First-principles data

At the PET-OMat-S+D3(BJ) (machine-learned potential) level, YSc$_{3}$InN$_{5}$ (Cm) shows an arithmetic mean of the Voigt and Reuss shear moduli of 121.4 GPa, a Young's modulus (Voigt–Reuss–Hill average) of 298.4 GPa, a ν (Hill average) of 0.229, a speed of sound (longitudinal, polycrystalline) of 7.872 km/s, a polycrystalline transverse sound velocity of 4.665 km/s and a Debye temperature from elastic constants of 668.8 K.

At the SevenNet-l3i5 (machine-learned potential) level, Pr$_{3}$CdC (Pm-3m) shows an arithmetic mean of the Voigt and Reuss shear moduli of 30.38 GPa, a Young's modulus (Voigt–Reuss–Hill average) of 79.80 GPa, an elastic stiffness coefficient c$_{11}$ of 129.6 GPa, an elastic stiffness coefficient c$_{12}$ of 42.04 GPa, an elastic stiffness coefficient c$_{44}$ of 23.70 GPa and a ν (Hill average) of 0.313.

According to PET-MAD-S 1.6 (machine-learned potential), SnTe (R-3m) (in the unit cell of GeTe) has an arithmetic mean of the Voigt and Reuss shear moduli of 24.51 GPa, a Young's modulus (Voigt–Reuss–Hill average) of 66.38 GPa, a ν (Hill average) of 0.354, a speed of sound (longitudinal, polycrystalline) of 3.845 km/s, a polycrystalline transverse sound velocity of 1.827 km/s and a Debye temperature from elastic constants of 201.9 K. When unstrained SnTe (Fm-3m) is measured, the shear modulus is 19.7 GPa (ultrasonic pulse echo), the Young's modulus is 51.2 GPa (ultrasonic pulse echo), the Poisson's ratio is 0.267 (isotropic average of measured elastic constants), the longitudinal speed of sound is 3.23 km/s (298 K) and the transverse speed of sound is 1838 m/s. When unstrained SnTe (phase not stated) is measured, the Debye temperature is 141 K (85 to 250 K, from 125Te recoil-free fraction, Debye model, Mössbauer recoil-free fraction).

According to SevenNet-l3i5 (machine-learned potential), RuNi$_{3}$GeSi$_{3}$ (Pm) has an arithmetic mean of the Voigt and Reuss shear moduli of 51.50 GPa, a Young's modulus (Voigt–Reuss–Hill average) of 140.9 GPa, a ν (Hill average) of 0.368, a speed of sound (longitudinal, polycrystalline) of 5.970 km/s, a polycrystalline transverse sound velocity of 2.729 km/s and a Debye temperature from elastic constants of 389.2 K.

At the SevenNet-l3i5 (machine-learned potential) level, AlTaO4 (Pnc2) shows an arithmetic mean of the Voigt and Reuss shear moduli of 83.52 GPa, a Young's modulus (Voigt–Reuss–Hill average) of 220.0 GPa, a ν (Hill average) of 0.317, a speed of sound (longitudinal, polycrystalline) of 6.560 km/s, a polycrystalline transverse sound velocity of 3.397 km/s and a Debye temperature from elastic constants of 518.7 K.

At the SevenNet-0 (machine-learned potential) level, AlIn3O6 (R3) shows an arithmetic mean of the Voigt and Reuss shear moduli of 64.16 GPa, a Young's modulus (Voigt–Reuss–Hill average) of 169.8 GPa, an elastic stiffness coefficient c$_{11}$ of 278.1 GPa, an elastic stiffness coefficient c$_{12}$ of 141.5 GPa, an elastic stiffness coefficient c$_{13}$ of 103.7 GPa and an elastic stiffness coefficient c$_{33}$ of 212.4 GPa.

At the MACE-MPA-0 (machine-learned potential) level, inverse perovskite Ca$_{3}$PbO shows an arithmetic mean of the Voigt and Reuss shear moduli of 40.09 GPa, a Young's modulus (Voigt–Reuss–Hill average) of 96.23 GPa, an elastic stiffness coefficient c$_{11}$ of 94.76 GPa, an elastic stiffness coefficient c$_{12}$ of 32.85 GPa and an elastic stiffness coefficient c$_{44}$ of 47.67 GPa.

According to SevenNet-l3i5+D3(BJ) (machine-learned potential), InGa$_{2}$N$_{3}$ (P6$_{3}$mc) has an arithmetic mean of the Voigt and Reuss shear moduli of 71.61 GPa, a Young's modulus (Voigt–Reuss–Hill average) of 186.2 GPa, an elastic stiffness coefficient c$_{11}$ of 257.7 GPa, an elastic stiffness coefficient c$_{12}$ of 117.3 GPa, an elastic stiffness coefficient c$_{13}$ of 86.86 GPa and an elastic stiffness coefficient c$_{33}$ of 301.8 GPa.